Calculated properties

formula	space group	method	remark	result	observed
In₆PAs₄Sb	P3m1, no. 156	PBEsol	-	Hill-averaged shear modulus GH 24.55 GPa; Hill-averaged Young's modulus 63.98 GPa; C11 88.29 GPa; C12 41.18 GPa; C13 30.31 GPa; C33 106.7 GPa	-
BeRbK₃P₂	R3m, no. 160	PBEsol	-	Hill-averaged shear modulus GH 8.89 GPa; Hill-averaged Young's modulus 22.95 GPa; highest Gamma-point phonon wavenumber of the calculated cell 853.8 cm^-1; E_mix (ref. Rb₄BeP₂ and K₄BeP₂, both R-3m) 5.205 meV per atom; isotropic Poisson ratio (VRH) 0.290; speed of sound (longitudinal, polycrystalline) 3.862 km s⁻¹	-
LiTiRhGe	F-43m	PET-MAD-S 1.6 (machine-learned potential)	-	Hill-averaged shear modulus GH 50.59 GPa; Hill-averaged Young's modulus 135.1 GPa; C11 163.6 GPa; C12 122.3 GPa; C44 90.70 GPa; isotropic Poisson ratio (VRH) 0.335	-
HgCuNaGeSSe₃	P1, no. 1	PBEsol	-	Hill-averaged shear modulus GH 13.54 GPa; Hill-averaged Young's modulus 36.78 GPa; isotropic Poisson ratio (VRH) 0.358; speed of sound (longitudinal, polycrystalline) 3.385 km s⁻¹; shear sound speed (polycrystalline) 1.590 km s⁻¹; Debye temperature ΘD from the average sound velocity 183.8 K	-
β-GaAlO₃	-	PBEsol	-	Hill-averaged shear modulus GH 84.80 GPa; Hill-averaged Young's modulus 220.1 GPa; highest Gamma-point phonon wavenumber of the calculated cell 782.4 cm^-1; E_mix (ref. Ga₂O₃ and Al₂O₃, both C2/m) 24.61 meV per atom; isotropic Poisson ratio (VRH) 0.297; speed of sound (longitudinal, polycrystalline) 7.863 km s⁻¹	-
AgMoHf₂	P4/mmm, no. 123	MACE-MPA-0 (machine-learned potential)	-	Hill-averaged shear modulus GH 53.41 GPa; Hill-averaged Young's modulus 141.5 GPa; C11 209.8 GPa; C12 89.31 GPa; C13 107.4 GPa; C33 182.8 GPa	-
MgK₂Br₂I₂	I4/mmm, no. 139	SevenNet-0 (machine-learned potential)	-	Hill-averaged shear modulus GH 4.71 GPa; Hill-averaged Young's modulus 12.99 GPa; C11 31.17 GPa; C12 12.32 GPa; C13 11.31 GPa; C33 28.04 GPa	-
NiZrO3	R-3	PET-OMat-S (machine-learned potential)	-	Hill-averaged shear modulus GH 84.67 GPa; Hill-averaged Young's modulus 214.8 GPa; C11 289.8 GPa; C12 154.0 GPa; C13 63.69 GPa; C33 268.4 GPa	-
RuZrK₂O₆	Amm2, no. 38	MACE-MPA-0 (machine-learned potential)	-	Hill-averaged shear modulus GH 27.68 GPa; Hill-averaged Young's modulus 70.16 GPa; isotropic Poisson ratio (VRH) 0.267; speed of sound (longitudinal, polycrystalline) 4.865 km s⁻¹; shear sound speed (polycrystalline) 2.742 km s⁻¹; Debye temperature ΘD from the average sound velocity 356.5 K	-
MoGeSi	C2/m	SevenNet-l3i5 (machine-learned potential)	-	Hill-averaged shear modulus GH 80.63 GPa; Hill-averaged Young's modulus 212.3 GPa; isotropic Poisson ratio (VRH) 0.317; speed of sound (longitudinal, polycrystalline) 6.337 km s⁻¹; shear sound speed (polycrystalline) 3.282 km s⁻¹; Debye temperature ΘD from the average sound velocity 448.1 K	-
wurtzite MgTe	-	PBEsol	-	Hill-averaged shear modulus GH 11.14 GPa; Hill-averaged Young's modulus 30.32 GPa; E − EZB -1.57 meV per atom; isotropic Poisson ratio (VRH) 0.361; speed of sound (longitudinal, polycrystalline) 3.685 km s⁻¹	-
AgIrSr₂C	P4/mmm, no. 123	MACE-MPA-0 (machine-learned potential)	-	Hill-averaged shear modulus GH 26.90 GPa; Hill-averaged Young's modulus 69.99 GPa; C11 93.82 GPa; C12 19.99 GPa; C13 20.78 GPa; C33 272.3 GPa	-
Mn₂CaNP	Cmcm, no. 63	r²SCAN	doubtful	Hill-averaged shear modulus GH 77.82 GPa; Hill-averaged Young's modulus 181.8 GPa; isotropic Poisson ratio (VRH) 0.168; speed of sound (longitudinal, polycrystalline) 6.410 km s⁻¹; shear sound speed (polycrystalline) 4.049 km s⁻¹; Debye temperature ΘD from the average sound velocity 555.1 K	-
D022 MoNi3	I4/mmm	MACE-MPA-0 (machine-learned potential)	-	Hill-averaged shear modulus GH 104.5 GPa; Hill-averaged Young's modulus 275.8 GPa; C11 340.3 GPa; C12 212.0 GPa; C13 200.5 GPa; C33 382.8 GPa	-
BeMgGe₂As₄	I-4, no. 82	MACE-MPA-0 (machine-learned potential)	-	Hill-averaged shear modulus GH 28.38 GPa; Hill-averaged Young's modulus 74.36 GPa; C11 90.21 GPa; C12 52.74 GPa; C13 52.60 GPa; C33 90.60 GPa	-
PbCs₂F₆	P-3m1, no. 164	vdW-DF3-opt2	-	Hill-averaged shear modulus GH 12.75 GPa; Hill-averaged Young's modulus 32.93 GPa; C11 45.17 GPa; C12 19.99 GPa; C13 18.39 GPa	-
SnAgY₂	Fm-3m, no. 225	PET-OMat-S (machine-learned potential)	-	Hill-averaged shear modulus GH 19.47 GPa; Hill-averaged Young's modulus 52.95 GPa; C11 71.14 GPa; C12 58.76 GPa; C44 39.87 GPa; isotropic Poisson ratio (VRH) 0.360	-
ordered Zn₀.₈Hg₀.₂O	I4/m, no. 87	MACE-MPA-0 (machine-learned potential)	-	Hill-averaged shear modulus GH 40.51 GPa; Hill-averaged Young's modulus 110.6 GPa; C11 162.1 GPa; C12 107.4 GPa; C13 127.9 GPa; C33 202.0 GPa	-
wurtzite BeO	P6₃mc, no. 186	r²SCAN	-	Hill-averaged shear modulus GH 164.6 GPa; Hill-averaged Young's modulus 395.6 GPa; C11 454.4 GPa; C12 122.5 GPa; C13 85.60 GPa; C33 492.7 GPa	shear modulus 162 GPa (bromellite, 298 K), Young's modulus 400 GPa (ceramic, hot pressed), C11 470 GPa (bromellite, 298 K), C12 126.5 GPa (single crystal, 300 K), C13 88.48 GPa (hexagonal, single crystal, 298 K), C33 494 GPa (bromellite, 298 K)
MgCa₂N₆C₆O₆	R-3, no. 148	MACE-MPA-0 (machine-learned potential)	-	Hill-averaged shear modulus GH 33.20 GPa; Hill-averaged Young's modulus 87.75 GPa; C11 192.1 GPa; C12 45.30 GPa; C13 35.82 GPa; C33 132.7 GPa	-
Nb₃AgO₈	C2/c, no. 15	MACE-MPA-0 (machine-learned potential)	-	Hill-averaged shear modulus GH 43.08 GPa; Hill-averaged Young's modulus 113.2 GPa; isotropic Poisson ratio (VRH) 0.314; speed of sound (longitudinal, polycrystalline) 5.408 km s⁻¹; shear sound speed (polycrystalline) 2.816 km s⁻¹; Debye temperature ΘD from the average sound velocity 397.9 K	-
SnIn₃AgAu	Pmm2, no. 25	PET-MAD-S 1.6 (machine-learned potential)	-	Hill-averaged shear modulus GH 12.22 GPa; Hill-averaged Young's modulus 34.21 GPa; isotropic Poisson ratio (VRH) 0.399; speed of sound (longitudinal, polycrystalline) 2.886 km s⁻¹; shear sound speed (polycrystalline) 1.181 km s⁻¹; Debye temperature ΘD from the average sound velocity 137.5 K	-
NaNbS2	P63/mmc	PET-OMAD-S (machine-learned potential)	-	Hill-averaged shear modulus GH 47.22 GPa; Hill-averaged Young's modulus 117.6 GPa; C11 154.9 GPa; C12 58.05 GPa; C13 34.94 GPa; C33 134.0 GPa	-
ordered Ga₀.₂₅Al₀.₇₅As₀.₇₅Sb₀.₂₅	R3m, no. 160	GFN1-xTB (tight binding)	-	Hill-averaged shear modulus GH 24.74 GPa; Hill-averaged Young's modulus 63.85 GPa; C11 92.73 GPa; C12 39.01 GPa; C13 29.62 GPa; C33 78.17 GPa	-